{"formula": "hexagonal AcP", "sg": "P63/mmc", "xc": "r2SCAN", "volume [Å³/atom]": 31.3}
{"formula": "orthorhombic La3BC2N", "sg": "Cmcm", "xc": "r2SCAN", "volume [Å³/atom]": 17.8}
{"formula": "TlCa2Mo2ReO12", "sg": "I41/a", "xc": "r2SCAN", "volume [Å³/atom]": 14.3}
{"formula": "hexagonal RuZr5Sb3", "sg": "P63/mcm", "xc": "r2SCAN", "volume [Å³/atom]": 21.4}
{"formula": "rhombohedral ordered AcSe0.5S0.5", "sg": "R-3m", "xc": "r2SCAN", "volume [Å³/atom]": 30.0}
{"formula": "orthorhombic Al19Ti3Zr2Sc4", "sg": "Pmmm", "xc": "r2SCAN", "volume [Å³/atom]": 17.1}
{"formula": "CuMg2GaSe4", "sg": "I-42m", "xc": "r2SCAN", "volume [Å³/atom]": 24.0}
{"formula": "orthorhombic SrSiO3", "sg": "Cmcm", "experimental value": "SrSiO3 (C2/c): volume 14.92 Å³/atom (293 K, diffraction)", "xc": "r²SCAN+rVV10", "volume [Å³/atom]": 14.7}
{"formula": "cubic Pd20Y3Ge6", "sg": "Fm-3m", "xc": "r2SCAN", "volume [Å³/atom]": 16.4}
{"formula": "orthorhombic Sc2LuSbO7", "sg": "Cmcm", "xc": "r2SCAN", "volume [Å³/atom]": 11.8}
{"formula": "tetragonal CuBO2", "sg": "I-42d", "xc": "r2SCAN", "volume [Å³/atom]": 8.0}
{"formula": "tetragonal MoZrO4", "sg": "I41/amd", "xc": "r²SCAN+U", "volume [Å³/atom]": 10.5}